Computed values

DFT (r2SCAN) predicts that the Ag₈NbP₇N₁₆ (001) surface (No. 81) (remark: perhaps lowered by a distortion) has a surface formation energy of 1.81 J m⁻².
DFT (r2SCAN) gives the CsTlTi₂O₅ (001) surface (No. 8) a surface formation energy of 0.20 J m⁻².
r²SCAN+rVV10 predicts that the RaCu₂TiS₄ (010) surface (No. 40) has a semilocal EA of 2.46 eV and an E_vac − E_VBM (semilocal DFT) of 4.15 eV.
DFT (r2SCAN) gives CsSrRuIr₃Si₂As₂ (No. 25) a bulk modulus B of 70 GPa.
r²SCAN+U, at the ground state's structure predicts that Cs2NaYI6 (P21/c) has an estimated energy of the trivalent cerium 5d state below the bottom of the conduction band of 0.97 eV.
DFT (r2SCAN) predicts that CuCo₅Se₈ (No. 216) has a net magnetic moment μ of 0.14 Bohr magnetons per atom.
DFT (r2SCAN) gives Er4Mg7Ge6 (C2/m) (remark: 4f moments left out) a net magnetic moment μ of 0.00 Bohr magnetons per atom.
DD-r²SCANH with spin-orbit coupling predicts that Be₂PoTe (No. 115) has a theoretical E_g of 1.75 eV.
DFT (r2SCAN) predicts that LiAlGeTe4 (I-4) has an E_f of -0.49 eV/atom.
G0W0 from r²SCAN (with r²SCAN's spin-orbit coupling added) gives Bi₂Si₂O₇ (No. 12) a theoretical lowest direct energy gap at the G0W0 level including spin–orbit interaction of 3.80 eV and a theoretical difference between the direct and fundamental band gaps (G0W0+SOC) of 0.05 eV.
r²SCAN+rVV10 predicts that Cu₂MgSiSe₃S (No. 31) has a bulk modulus B of 71 GPa.
DFT (r2SCAN) gives the (210) surface of Hf5As4 (I4/m) a surface formation energy of 0.97 J m⁻².
r²SCAN+rVV10 predicts that Rh₂Se₃ (No. 148) has an atomic volume of 19.4 Å³ per atom.
DFT (r2SCAN) gives a neutral missing selenium atom in La₈Ge₅Se (No. 82) (selenium-rich environment) an energy of formation of 4.97 eV.
DFT (r2SCAN) gives Mg₂Ir₅AlB₂ (No. 127) a modulus of rigidity (G) of 125 GPa and a tensile modulus of 318 GPa.
hybrid DFT (HSE06) predicts that Cd₂Be₂TeSe₃ (No. 5) has a theoretical minimum direct band gap of 2.47 eV.
r²SCAN+rVV10 gives In2(CN2)3 (R-3c) an E_f of -0.07 eV/atom.
As measured, WSeS (alloy, P63/mmc) has an optical gap of 1.77 eV (1 layer, micro-photoluminescence peak). hybrid DFT (HSE06) predicts that WSeS (No. 159) has a theoretical minimum direct band gap of 1.82 eV.
r²SCAN+rVV10 gives Cs₃AuI₂ (No. 123) an E_f of -1.30 eV/atom.
hybrid DFT (HSE06) gives Hg₂Mo₃I₇Br (No. 2) a theoretical minimum direct band gap of 2.49 eV.
DFT (r2SCAN) predicts that the BeB₁₀C₄ (100) surface (No. 5) has a surface formation energy of 2.38 J m⁻².
derived from r²SCAN, and from the RPA on the lowest face (on RPBE's orbitals, with r²SCAN's relaxation) gives ilmenite-type MgSnO₃ a Griffith fracture toughness K_Ic from the RPA surface energy of 0.68 MPa √m.
DFT (r2SCAN) gives Ca₃Zn₄Ga₇ (No. 71) a density ρ of 5.49 g/cm^3, an energy relative to the most stable decomposition products of 57 meV per atom, a cohesive energy (E_coh) of 2.67 eV/atom and a density of states at the Fermi level of 0.28 per eV per atom.
r²SCAN+rVV10 gives Ba₅In₄Sn₄Br₂ (No. 166) a density ρ of 5.67 g/cm^3, an energy relative to the most stable decomposition products of 26 meV per atom, a cohesive energy (E_coh) of 3.63 eV/atom and a density of states at the Fermi level of 0.08 per eV per atom.